First-principles data

monoclinic HgCdCl₂Br₂ [P2₁/m, monoclinic], P21/m chemical order, 0% hetero-pairs by PBE+D3(BJ) -> calculated band gap 2.1 eV
NiO [P4/nmm], on the lattice of GeO by rev-vdW-DF2 -> calculated band gap 0.0 eV [lab value: unstrained NiO (rocksalt, Fm-3m): band gap 3.8 eV (reflectance)]
trigonal MoSnSSe₃ [P3m1, trigonal] by LDA -> formation energy -0.4 eV per atom
tetragonal SrBaH₄ [P4/mmm, tetragonal] by PBE -> hole mass (harmonic mean over directions) 0.376 m_e
orthorhombic ZnSn₃O₄ [Pmm2, orthorhombic], biaxially strained by -0.75% in the (001) plane by MACE-MPA-0+D3(BJ) (machine-learned potential) -> volume 18 Å³ per atom
rhombohedral yttrium indium oxide (YInO₃) [R32, rhombohedral] by vdW-DF-cx -> formation energy -2.7 eV per atom
tetragonal cobalt metaphosphate (CoP₂O₆) [P4₂/mnm, tetragonal] by PBE+U (remark: doubtful) -> hole mass (harmonic mean over directions) 1.211 m_e
Ni2PBr [P-6m2] by PBE -> density of states within about 0.2 eV of the Fermi level 0.925 states/eV per atom, mean Fermi velocity 2.569 10⁵ m/s
L10 PtCo [P4/mmm, tetragonal] by PET-OMat-S (machine-learned potential) -> elastic constant C44 117.9 GPa, Poisson's ratio (Hill average) 0.232, longitudinal speed of sound in a polycrystal 4.260 km/s, transverse speed of sound in a polycrystal 2.516 km/s, elastic Debye temperature 349.0 K
Na4SnO3 [Cc], -0.8% biaxial strain in the (100) plane by PBEsol+D3(BJ) -> volume 16 Å³ per atom
orthorhombic WIrO₅ [Amm2, orthorhombic] by PBEsol -> lattice constant a 3.754 Å, lattice constant b 3.911 Å, lattice constant c 12.31 Å, density 8.382 g/cm³, mean distance to the nearest neighbour 1.885 Å
CsInCl4 [R-3m] by PBEsol (remark: doubtful: the cell is unstable against strain in DFT) -> elastic constant C11 13.28 GPa, elastic constant C12 51.84 GPa, elastic constant C13 21.58 GPa, elastic constant C33 34.27 GPa, elastic constant C44 16.25 GPa
2H-tin disulfide [P-3m1, trigonal], biaxially strained by -0.8% in the (0001) plane by HSE06 -> calculated band gap 2.0 eV [lab value: unstrained SnS2 (CdI2 type, berndtite, P-3m1): band gap 2.2 eV]
SnHf2MoS8 [P3m1], at 8 GPa by PBE+D3(BJ) -> density of states within about 0.4 eV of the Fermi level 0.206 states/eV per atom
orthorhombic ZnGe₂O₅ [Cmcm, orthorhombic] by PBEsol -> volume 11 Å³ per atom
rhombohedral HfAl₂CaO₆ [R32, rhombohedral] by r²SCAN -> formation energy -3.3 eV per atom
KNbO3 [Amm2], +2% biaxial strain in the (100) plane by PBEsol -> lattice constant a 3.923 Å, lattice constant b 5.795 Å, lattice constant c 5.812 Å, density 4.524 g/cm³, mean distance to the nearest neighbour 2.062 Å, shortest distance from Nb to its first shell of neighbours 1.868 Å [lab value: KNbO3 (perovskite, Amm2): a = 4.007 Å (on the paper's own axes); unstrained KNbO3 (rhombic, Amm2): density 4.64 g/cm³]
VNbCSi [R3m], -0.5% biaxial strain in the (0001) plane by PBE -> density of states within about 0.2 eV of the Fermi level 0.924 states/eV per atom, mean Fermi velocity 3.404 10⁵ m/s, energy relative to the unstrained cell 0.605 meV/atom, mean in-plane stress, positive in tension -1.201 GPa
rhombohedral InBP₂ [R3m, rhombohedral] by PET-OMat-S (machine-learned potential) (remark: without LO-TO splitting) -> highest zone-center phonon frequency 700 cm⁻¹
hexagonal magnesium sulfide (MgS) [P6₃mc, hexagonal] by AM05 -> hole mass (harmonic mean over directions) 0.763 m_e
HfSnZr2O6Te2 [Fmm2] by PBE (remark: doubtful: it includes the strain energy of another functional's geometry) -> formation energy -2.3 eV per atom
hexagonal La₈Te [P-62m, hexagonal] by PET-OMAD-S (machine-learned potential) -> formation energy -0.4 eV per atom
monoclinic InAuI₄ [C2/m, monoclinic], at a pressure of 2 GPa by BLYP+D3 (remark: doubtful: so small a gap may close between the k-points) -> calculated band gap 0.0 eV
monoclinic Al₄AsSb₃ [Cm, monoclinic], under biaxial strain of +1.5% in the (010) plane, other dimensions fixed by PET-OMat-S (machine-learned potential) -> energy relative to the unstrained cell 4.840 meV/atom, mean in-plane stress, positive in tension 1.780 GPa
SnSi3 [P3m1], on the lattice of GeSi3 by LDA -> lowest optical phonon at the zone centre (negative if imaginary) 37.01 cm⁻¹
tetragonal InTlClBr [P4mm, tetragonal] by r²SCAN (remark: doubtful) -> hole mass (harmonic mean over directions) 0.305 m_e
tetragonal perovskite barium titanate, biaxially strained by -2.4% in the (001) plane by rigid-ion Morse (force field) (remark: doubtful: it relaxed to a cell whose proportions differ from the given one's by over 8%) -> volume 13 Å³ per atom [lab value: unstrained BaTiO3 (P4mm): volume 12.86 Å³/atom (diffraction)]
orthorhombic SnSi₅ [Imm2, orthorhombic], at a pressure of 2 GPa by HSE06@PBE -> calculated smallest direct gap 1.059 eV
orthorhombic AlGa₂InSb₄ [Pmm2, orthorhombic] by PBEsol (remark: without LO-TO splitting) -> highest zone-center phonon frequency 320 cm⁻¹
rhombohedral InBN₂ [R3m, rhombohedral] by WC -> calculated smallest direct gap 0.844 eV
RuAl2 [Fddd], +2% uniaxial strain along [100], other dimensions held by PBEsol -> lowest optical phonon at the zone centre (negative if imaginary) 117.8 cm⁻¹
In4GaAlAs6 [Cm] by r²SCAN -> shortest distance from In to its first shell of neighbours 2.622 Å, longest distance from In to its first shell of neighbours 2.634 Å